DFT results

We ran r2SCAN+rVV10 on Al2Se3 (Cc) and found that its magnetic moment per atom is 0.00 Bohr magnetons per atom.
When CrMo16W15 (F-43m, cubic) is calculated with r2SCAN meta-GGA, the ΔEf is 0.01 eV per atom.
We ran r2SCANh on SnCd8Be7Si16As32 (I-4, tetragonal) and found that its density is 4.68 g/cm^3 and its E_compound − E_competing phases is 75 meV atom⁻¹.
When CsCl-type ruthenium monosilicide(110) (Pm-3m, cubic) is calculated with GGA-PBEsol, the E_vac − EF is 5.04 eV.
When Ga3Ni4Si (R3, rhombohedral) is calculated with r2SCAN meta-GGA, the r²SCAN adsorption energy of CO is -1.71 eV.
We ran r2SCAN meta-GGA on Al2Ag2TeSe3 (C2, monoclinic) and found that its density is 5.06 g/cm^3, its E_compound − E_competing phases is 13 meV atom⁻¹ and its E_coh is 3.50 eV per atom.
We ran r2SCAN+U on ScGaP2O8 (Pmc21, orthorhombic) and found that its ΔEf is -2.77 eV per atom.
We ran r2SCAN meta-GGA on In9Ni4Gd11 (Cmmm, orthorhombic) and found that its ΔEf is -0.57 eV per atom.
When AgZnGaSe3 (Cm) is calculated with HSE06+D3, the ΔEf is -0.61 eV per atom.
We ran r2SCAN meta-GGA on Al2IrFe (P4/mmm, tetragonal) and found that its ΔEf is -0.62 eV per atom.
We ran r2SCAN meta-GGA on MgLaSi2 (I41/amd, tetragonal) and found that its volume per atom is 21.7 Å³ per atom.
When V4BaO10 (P-1, triclinic) is calculated with r2SCAN+U, the modulus of rigidity is 42 GPa and the elastic modulus is 110 GPa.
We ran r2SCAN meta-GGA on Zr3Hf(0001) (P6/mmm, hexagonal) and found that its surface formation energy is 2.06 J/m^2.
We ran r2SCAN meta-GGA on Pt8Sm3Ge3 (C2/m, monoclinic) and found that its density is 14.26 g/cm^3, its E_compound − E_competing phases is 36 meV atom⁻¹ and its electronic density of states at the Fermi level N(EF) is 0.36 per eV per atom.
We ran r2SCAN meta-GGA on ScZr7 (P-6m2) and found that its modulus of rigidity is 46 GPa and its elastic modulus is 117 GPa.
Measurements on SnTa3 (Pm-3n) find a volume of 18.36 Å³/atom (diffraction). When SnTa3 (Pm-3n, cubic) is calculated with r2SCAN+rVV10, the volume per atom is 18.4 Å³ per atom.